Computed values

When a sheet of BiInSb2Te6 (+2.4% biaxial strain in its plane) is calculated with GGA-PBEsol, the energy relative to the unstrained cell is 7.129 meV/atom and the mean in-plane stress, positive in tension is 1.593 N/m.

When Ni2W3 (Immm) is calculated with PW91, the density of states within about 0.2 eV of the Fermi level is 0.707 states/eV per atom.

We ran PBEsol+SOC on InBSb2 (Cm) and found that its density of states within about 0.2 eV of the Fermi level is 0.444 states/eV per atom.

When trigonal ZrSSe (P$\bar{3}$m1) is calculated with optB88-vdW, the shear modulus (Hill average) is 23.04 GPa, the Young's modulus (Hill average) is 56.89 GPa, the elastic constant C11 is 123.7 GPa, the elastic constant C12 is 25.63 GPa and the elastic constant C13 is 9.55 GPa.

We ran GGA-PBE on monoclinic Al$_{2}$Ga$_{3}$InSb$_{6}$ (Cm) (remark: doubtful: it includes the strain energy of another functional's geometry) and found that its formation energy is -0.15 eV/atom.

We ran GGA-PBE on tetragonal SnHf$_{3}$S$_{8}$ (I$\bar{4}$2m) and found that its mean electron effective mass is 0.61 m_e.

We ran PET-OMat-S (machine-learned potential) on a 2D form of V$_{2}$Se$_{3}$S and found that its formation energy is -0.74 eV/atom.

When monoclinic Al$_{2}$Cu$_{3}$ (C2/m) ((001) in-plane biaxial strain of +1.5%, no out-of-plane cell relaxation) is calculated with RPBE, the density of states within about 0.2 eV of the Fermi level is 0.219 states/eV per atom, the energy relative to the unstrained cell is 5.171 meV/atom and the mean in-plane stress, positive in tension is 3.902 GPa.

We ran DFT-LDA on a 2D form of Re$_{2}$WS$_{6}$ and found that its electron affinity is 4.57 eV.

We ran PBE+D3(BJ) on L10 AuCu (P4/mmm) and found that its density of states within about 0.2 eV of the Fermi level is 0.320 states/eV per atom.

We ran rev-vdW-DF2 on I<sub>2</sub>MoP<sub>2</sub>W (P-6m2, #187) and found that its volume is 20.3 Å³/atom.

We ran LAK on tetragonal AlCuAg (I4mm) (external pressure of 16 GPa) and found that its calculated band gap is 0.00 eV.

When CaHCl (P4/nmm) is measured, the volume is 16.96 Å³/atom (diffraction). We ran SCAN on hexagonal CaHCl (P6$_{3}$/mmc) and found that its volume is 17.0 Å³/atom.

We ran MACE-MPA-0+D3(BJ) (machine-learned potential) on monoclinic PtHfS$_{4}$ (P2/m) (uniaxial [100] strain of +2%, laterally clamped) (remark: without LO-TO splitting) and found that its highest zone-center phonon frequency is 336 cm-1.

When tetragonal HfO$_{2}$ (sheared by +1.5% between the [001] and [100] axes) is calculated with GGA-PBEsol, the mean distance to the nearest neighbour is 2.056 Å, the shortest distance from Hf to its first shell of neighbours is 2.055 Å and the longest distance from Hf to its first shell of neighbours is 2.059 Å.

When rhombohedral Hf$_{2}$Pb$_{3}$C$_{3}$Sn$_{2}$ (R3m) is calculated with AM05, the formation energy is 0.99 eV/atom.